Task: estimate the PBE0@PBE result for ZnSnO2 in P4mm.
Answer: calculated Eg^dir 3.232 eV

Task: estimate the GW (G0W0@PBE) result for B1 In1 N2 in P-4m2 (+0.5% strain applied along the [110] axis).
Answer: calculated Eg^dir 1.417 eV

Q: What does HSE06 give for Al3 As3 In2 P2 in R3m?
A: The calculated Eg^dir is 1.767 eV.

Q: What does rev-vdW-DF2 give for GeZnSSe in P-6m2 (remark: doubtful: the gap is so narrow that the bands may be crossed or inverted)?
A: The calculated Eg^dir is 0.231 eV.

Task: estimate the HSE03 result for Cs4TiGeCl12 in R-3m (at 2 GPa).
Answer: calculated Eg^dir 3.301 eV

Task: estimate the PBE0 result for Li2 S1 in Fm-3m (same cell size and shape as Li2Se).
Answer: calculated Eg^dir 5.151 eV

Task: estimate the PW91 result for Ge2 S1 Te1 in Pm.
Answer: calculated Eg^dir 0.257 eV

In experiments on GeO2 (rutile, P42/mnm) at ambient pressure, the band gap is 4.68 eV.
Task: estimate the HSE06 result for rutile GeO2 in P42/mnm (external pressure of 10 GPa).
Answer: calculated Eg^dir 4.097 eV

Measurements on BaSrTi2O6 (alloy, Pm-3m) find a smallest direct gap of 3.96 eV (film, optical transmittance).
Q: What does HSE06 give for BaSrTi2O6 in Amm2?
A: The calculated Eg^dir is 3.814 eV.

Q: What does PBE+D3(BJ) give for O1-NiO2 in P-3m1 (+1.5% biaxial strain in the (0001) plane)?
A: The calculated Eg^dir is 0.941 eV.

Q: What does GW (G0W0@PBE) give for Hf3 O8 Ti1 in P-4m2?
A: The calculated Eg^dir is 3.912 eV.

Task: estimate the GW (G0W0@PBE) result for Zn3S2Se in P3m1.
Answer: calculated Eg^dir 2.416 eV